Q: What does GGA-PBEsol give for HfW2TiSi4 (hafnium tungsten titanium silicide) (Pm)?
A: The volume is 14.9 Å³/atom.

Task: estimate the PBE0@PBE result for rhombohedral BiAlO3 (+2% biaxial strain in the (0001) plane, other dimensions held).
Answer: calculated smallest direct gap 5.064 eV

Q: What does PET-OMat-S (machine-learned potential) give for Ga2AlAs3 (gallium aluminum arsenide) (Cm)?
A: The lowest optical phonon at the zone centre (negative if imaginary) is 60.38 cm⁻¹.

Task: estimate the GGA-PBE result for WCrB8 (C2/m).
Answer: lattice constant a 7.474 Å, lattice constant b 2.926 Å, lattice constant c 7.444 Å, density 6.646 g/cm³, mean distance to the nearest neighbour 1.838 Å and β of the conventional cell 98.37 °

Q: What does PBE+D3(BJ) give for TiSnS4 (titanium tin sulfide) (P-3m1) (+2.4% biaxial strain in the (0001) plane) (remark: without LO-TO splitting)?
A: The highest zone-center phonon is 355 cm-1.

Q: What does GGA-PBEsol give for LaLuGa2O6 (lanthanum lutetium gallium oxide) (P4/mmm) (remark: doubtful)?
A: The hole mass (harmonic mean over directions) is 1.465 m_e.

Task: estimate the r2SCAN+rVV10 result for rock-salt LiCl.
Answer: Poisson's ratio (Hill average) 0.216, longitudinal speed of sound in a polycrystal 5.798 km/s, transverse speed of sound in a polycrystal 3.490 km/s and elastic Debye temperature 452.7 K
Experiment gives it a Poisson's ratio of 0.245 (298 K), a longitudinal speed of sound of 5.273 km/s (rock salt, 295 K, Hill average of measured single-crystal constants, ultrasonic pulse), a transverse speed of sound of 3.046 km/s (rock salt, 295 K, Hill average of single-crystal constants, ultrasonic pulse) and a Debye temperature of 422 K (calorimetric, limit T to 0 K).

Task: estimate the GGA-PBEsol result for HfGeO4 (P321) (at 0.5 GPa).
Answer: electron effective mass 0.66 m_e

Q: What does DFT-LDA give for β-Ag2Te (P21/c)?
A: The density of states within about 0.4 eV of the Fermi level is 0.151 states/eV per atom.

Q: What does GGA-PBEsol give for Y2ScGaN4 (yttrium scandium gallium nitride) (R-3m)?
A: The calculated band gap is 0.49 eV.

Q: What does GLLB-SC give for ZnAl2ZrN4 (Pm) (at 9 GPa)?
A: The calculated band gap is 4.33 eV.

Q: What does GFN1-xTB (tight binding) give for GeSi3 (R3m)?
A: The lowest optical phonon at the zone centre (negative if imaginary) is 79.12 cm⁻¹.

Q: What does GGA-PBE give for SnGe2Si3N8 (Pm)?
A: The electron effective mass is 0.36 m_e.

Task: estimate the GFN1-xTB (tight binding) result for In3PAs2 (P3m1).
Answer: lowest optical phonon at the zone centre (negative if imaginary) 19.35 cm⁻¹

Task: estimate the GGA-PBEsol result for intermetallic OsRuAl4 (C2/m) (+2.4% shear strain between [010] and [100]).
Answer: mean distance to the nearest neighbour 2.567 Å, shortest distance from Os to its first shell of neighbours 2.576 Å and longest distance from Os to its first shell of neighbours 3.141 Å

Task: estimate the GGA-PBEsol result for a 2D form of VS2 (vanadium sulfide).
Answer: lowest optical phonon at the zone centre (negative if imaginary) 248.8 cm⁻¹